{"compound": "L12 NbIr3", "system": "iron at the niobium position, substituted fraction x = 1/8", "method": "r²SCAN", "lattice constant a [Å]": 3.890, "mean distance from the doped site to its 12 nearest neighbours [Å]": 2.741, "change in volume per atom [%]": -0.714}
{"compound": "Sr2ScTiO6", "space_group": "C2/m", "method": "r²SCAN", "lattice constant a [Å]": 9.788, "lattice constant b [Å]": 5.650, "lattice constant c [Å]": 5.673}
{"compound": "PdCu4Ni2", "space_group": "P-1", "method": "r²SCAN", "lattice constant a [Å]": 4.400, "lattice constant b [Å]": 4.404, "lattice constant c [Å]": 4.417, "density [g/cm³]": 9.725, "mean distance to the nearest neighbour [Å]": 2.493, "mean distance from Cu to its 12 nearest neighbours [Å]": 2.545}
{"compound": "U2CrN3", "space_group": "Immm", "system": "sulfur at the nitrogen position (next to 2 Cr), 6.67% S doping", "method": "PBEsol", "lattice constant a [Å]": 3.266, "lattice constant b [Å]": 3.739, "lattice constant c [Å]": 12.22, "mean distance from the doped site to its 2 nearest neighbours [Å]": 2.055, "change in volume per atom [%]": 3.111}
{"compound": "Bi2Si3O9", "space_group": "P63/m", "method": "r²SCAN", "lattice constant a [Å]": 6.844, "lattice constant c [Å]": 9.510}
{"compound": "RhCo5Al6", "space_group": "P4/mmm", "method": "r²SCAN", "lattice constant a [Å]": 2.854, "lattice constant c [Å]": 17.09}
{"compound": "InGa3TeSe3", "space_group": "P3m1", "system": "antimony at the selenium position (site 2 of 3), substituted fraction x = 1/12", "method": "r2SCAN+D3(BJ)", "lattice constant a [Å]": 3.939, "lattice constant c [Å]": 16.35, "mean distance from the doped site to its 3 nearest neighbours [Å]": 2.595, "change in volume per atom [%]": 0.165}
{"compound": "Cu2SiTe4", "space_group": "P-42m", "method": "r²SCAN", "lattice constant a [Å]": 5.952, "lattice constant c [Å]": 5.471}
{"compound": "RbKPb2I6", "space_group": "R3", "method": "r²SCAN", "lattice constant a [Å]": 8.690, "lattice constant c [Å]": 21.95}
{"compound": "Mn3WO6", "space_group": "R-3", "method": "r²SCAN", "remark": "not the ground state", "lattice constant a [Å]": 8.870, "lattice constant c [Å]": 10.44, "measured": "a = 8.893, c = 10.478 Å (diffraction)"}
{"compound": "Na2Li2NpO5", "space_group": "Cm", "method": "PBEsol", "lattice constant a [Å]": 10.06, "lattice constant b [Å]": 4.487, "lattice constant c [Å]": 7.124}
{"compound": "In5GaTeSe5", "space_group": "P3m1", "system": "Al substituting for Ga, 1 in 4", "method": "r2SCAN+D3(BJ)", "lattice constant a [Å]": 4.029, "lattice constant c [Å]": 25.31, "mean distance from the doped site to its 4 nearest neighbours [Å]": 2.540, "change in volume per atom [%]": 0.065}
{"compound": "GaS2", "space_group": "P-1", "method": "r2SCAN+D3(BJ)", "lattice constant a [Å]": 3.680, "lattice constant b [Å]": 5.023, "lattice constant c [Å]": 7.487}
{"compound": "beta-ZnP2", "space_group": "P21/c", "system": "indium at the zinc position (site 1 of 2), substituted fraction x = 1/8", "method": "r²SCAN", "lattice constant a [Å]": 8.763, "lattice constant b [Å]": 7.314, "lattice constant c [Å]": 7.730, "mean distance from the doped site to its 4 nearest neighbours [Å]": 2.507, "change in volume per atom [%]": 2.568}
{"compound": "Fe5RhPt2", "space_group": "I4/mmm", "system": "manganese at the rhodium position, substituted fraction x = 1/4", "method": "PBEsol", "lattice constant a [Å]": 5.248, "lattice constant c [Å]": 7.365, "mean distance from the doped site to its 12 nearest neighbours [Å]": 2.626, "change in volume per atom [%]": -0.200}
{"compound": "In3AlN3As", "space_group": "Pm", "system": "phosphorus at the arsenic position, substituted fraction x = 1/4", "method": "r²SCAN", "remark": "doubtful: the cells may differ in a second way, such as a distortion that only some of them made, so their differences needn't come from the stated change", "lattice constant a [Å]": 5.634, "lattice constant b [Å]": 3.625, "lattice constant c [Å]": 6.712, "mean distance from the doped site to its 4 nearest neighbours [Å]": 2.460, "change in volume per atom [%]": -2.341}
{"compound": "TiNi6Ge6", "space_group": "P6/mmm", "method": "PBEsol", "lattice constant a [Å]": 5.000, "lattice constant c [Å]": 7.688, "density [g/cm³]": 8.337, "mean distance to the nearest neighbour [Å]": 2.434, "shortest distance between two atoms [Å]": 2.397}
{"compound": "L21 MnFe2Si", "system": "zinc at the manganese position, 25% Zn doping", "method": "PBEsol", "lattice constant a [Å]": 5.523, "mean distance from the doped site to its 8 nearest neighbours [Å]": 2.432, "change in volume per atom [%]": 0.168}
{"compound": "Mg2Cd3Te5", "space_group": "Cm", "system": "In substituting for Cd (site 1 of 3), 1 in 9", "method": "r²SCAN", "lattice constant a [Å]": 15.33, "lattice constant b [Å]": 4.651, "lattice constant c [Å]": 11.31, "mean distance from the doped site to its 4 nearest neighbours [Å]": 2.958, "change in volume per atom [%]": 1.281}
{"compound": "monoclinic AlNbO4", "space_group": "C2/m", "system": "tantalum at the niobium position, substituted fraction x = 1/6", "method": "r²SCAN", "lattice constant a [Å]": 12.13, "lattice constant b [Å]": 3.767, "lattice constant c [Å]": 6.478, "mean distance from the doped site to its 6 nearest neighbours [Å]": 2.013, "change in volume per atom [%]": 0.046}
{"compound": "V2Mn3CoSi2", "space_group": "R3m", "system": "Ga substituting for Co, 1 in 4", "method": "r²SCAN", "lattice constant a [Å]": 3.976, "lattice constant c [Å]": 19.46, "mean distance from the doped site to its 8 nearest neighbours [Å]": 2.492, "change in volume per atom [%]": 1.351}
{"compound": "CoFe", "space_group": "P-6m2", "method": "PBEsol", "lattice constant a [Å]": 2.422, "lattice constant c [Å]": 3.867, "density [g/cm³]": 9.706, "mean distance to the nearest neighbour [Å]": 2.386, "mean distance from Fe to its 12 nearest neighbours [Å]": 2.404, "measured": "CoFe (wairauite, Pm-3m): density = 8.2 g/cm³"}
{"compound": "BaHfSe3", "space_group": "Cmcm", "method": "r²SCAN", "lattice constant a [Å]": 5.195, "lattice constant b [Å]": 21.76, "lattice constant c [Å]": 5.249}
{"compound": "skutterudite IrAs3", "method": "r²SCAN", "lattice constant a [Å]": 8.514, "measured": "a = 8.467 Å"}
{"compound": "YSc4In3N8", "space_group": "P2/m", "method": "r²SCAN", "lattice constant a [Å]": 7.918, "lattice constant b [Å]": 3.273, "lattice constant c [Å]": 8.033}
{"compound": "ScAl5N6", "space_group": "P31m", "method": "HSE06", "lattice constant a [Å]": 5.513, "lattice constant c [Å]": 4.988}
{"compound": "BaSrHfZrO6", "space_group": "P21", "system": "rubidium at the barium position, substituted fraction x = 1/4", "method": "PBEsol", "lattice constant a [Å]": 5.855, "lattice constant b [Å]": 5.845, "lattice constant c [Å]": 8.237, "mean distance from the doped site to its 12 nearest neighbours [Å]": 3.027, "change in volume per atom [%]": 0.350}
{"compound": "Sc2FeAl4Si2", "space_group": "I4/mmm", "method": "r²SCAN", "lattice constant a [Å]": 3.985, "lattice constant c [Å]": 18.75}
{"compound": "Mo2SSe2Te", "space_group": "Cm", "method": "HSE06+D3", "lattice constant a [Å]": 27.31, "lattice constant b [Å]": 3.285, "lattice constant c [Å]": 5.673, "density [g/cm³]": 6.772, "mean distance to the nearest neighbour [Å]": 2.475, "β of the conventional cell [°]": 100.9}
{"compound": "MoNiAu2", "space_group": "P4mm", "system": "silver at the gold position (next to 8 Au and 4 Mo), substituted fraction x = 1/16", "method": "r²SCAN", "remark": "doubtful: the cells may differ in a second way, such as a distortion that only some of them made, so their differences needn't come from the stated change", "lattice constant a [Å]": 2.769, "lattice constant c [Å]": 7.919, "mean distance from the doped site to its 12 nearest neighbours [Å]": 2.865, "change in volume per atom [%]": 0.204}
{"compound": "InGaNSb", "space_group": "Pmn21", "method": "r²SCAN", "lattice constant a [Å]": 3.862, "lattice constant b [Å]": 6.846, "lattice constant c [Å]": 6.418}
{"compound": "chalcopyrite-type CuPN2", "system": "gold at the phosphorus position, substituted fraction x = 1/8", "method": "r²SCAN", "lattice constant a [Å]": 4.483, "lattice constant c [Å]": 7.953, "mean distance from the doped site to its 4 nearest neighbours [Å]": 2.115, "change in volume per atom [%]": 4.395}